DFT results

At the PBEsol level, AgGa2AsSe2(100) (I-4m2) (6.0 Å slab) (remark: doubtful) shows a work function Φ of 4.74 eV.
At the GAM level, Cd substituting for Zn (site 2 of 2) in BeZn3O4 (Pmn21) (1 in 12) (remark: doubtful: it includes the strain energy of another functional's geometry) shows a substitution energy of 1.11 eV.
At the PET-MAD-S 1.6 (machine-learned potential) level, Sc5SiSe3S (Cm) shows a speed of sound (shear waves, polycrystal) of 3.545 km/s and an elastic-constant Debye temperature TD of 430.7 K.
According to revTPSS, Ca2ZrSnN4 (P2/m) has a hole effective mass (harmonic mean over directions) of 0.383 mₑ.
At the LDA level, Mg3ZnPt6Si2 (R3m) (remark: doubtful: it includes the strain energy of another functional's geometry) shows an enthalpy of formation of -0.75 eV atom⁻¹.
According to vdW-DF3-opt2, S_B in AlB2-type niobium diboride (sublattice concentration 1/16) has a near-Fermi-level density of states (DOS, window half-width ≈ 0.4 eV) of 0.421 states/eV per atom.
In experiments on ScPdSi (orthorhombic TiNiSi type, Pnma), the Debye temperature is 354 K (calorimetric, heat capacity). According to PET-MAD-S 1.6 (machine-learned potential), ScPdSi (P-6m2) has an elastic stiffness coefficient c44 of 62.72 GPa, a ν_VRH of 0.285, a longitudinal acoustic velocity (polycrystalline average) of 5.686 km/s, a speed of sound (shear waves, polycrystal) of 3.117 km/s and an elastic-constant Debye temperature TD of 405.8 K.
According to r²SCAN, P substituting for Se in Cd2Zn2S3Se (P2) (1 in 4) has a lattice parameter along the a axis of 7.991 Å, a unit-cell parameter b of 5.691 Å, a c of 8.972 Å, an avg. dopant–NN distance (4 neighbors) of 2.398 Å and a per-atom volume change ΔV/V0 of -0.816 %.